First-principles data

* Gd$_{2}$Co$_{5}$Si$_{8}$ in P$\bar{3}$m1, #164: PBE+U maximum site-projected spin moment 6.900 Bohr magnetons
* Li$_{2}$CoTi$_{3}$O$_{8}$ in R$\bar{3}$m, #166: r2SCAN maximum site-projected spin moment 2.650 Bohr magnetons
* potassium trifluorocobaltate(II) in P4/mmm, #123: LDA maximum site-projected spin moment 2.591 Bohr magnetons; vs experimental value: ordered moment 3.33 μB (powder, for Co, neutron diffraction)
* Gd$_{14}$Sn$_{3}$As$_{12}$ in R3, #146: PBE+U maximum site-projected spin moment 7.050 Bohr magnetons
* sodium manganese(III) oxide in P$\bar{1}$, #2: HSE03 maximum site-projected spin moment 3.297 Bohr magnetons; vs experimental value: ordered moment 2.92 μB (for Mn, neutron powder diffraction)
* Rb$_{2}$Ni$_{3}$GeF$_{12}$ in R$\bar{3}$m, #166: PBE+U maximum site-projected spin moment 1.840 Bohr magnetons
* manganese thiophosphate, two-dimensional crystal: LDA maximum site-projected spin moment 1.793 Bohr magnetons
* LaCrO3 in Pnma, spins ferromagnetic: r2SCAN+rVV10 maximum site-projected spin moment 2.402 Bohr magnetons; vs experimental value: LaCrO3 (perovskite, Pnma): ordered moment 2.8 μB (for Cr)
* Ag$_{6}$Ni$_{6}$MnO$_{14}$ in R$\bar{3}$, #148: r2SCAN maximum site-projected spin moment 3.070 Bohr magnetons
* cobaltous chloride, two-dimensional crystal, biaxial in-plane strain ε = +2.4%: HSE06 maximum site-projected spin moment 2.694 Bohr magnetons
* iron monosilicide in Fm$\bar{3}$m, #225: HSE06 (remark: not the ground state) maximum site-projected spin moment 2.837 Bohr magnetons
* Gd$_{3}$Pd$_{2}$SiAs$_{2}$ in Cmcm, #63: PBE+U maximum site-projected spin moment 6.930 Bohr magnetons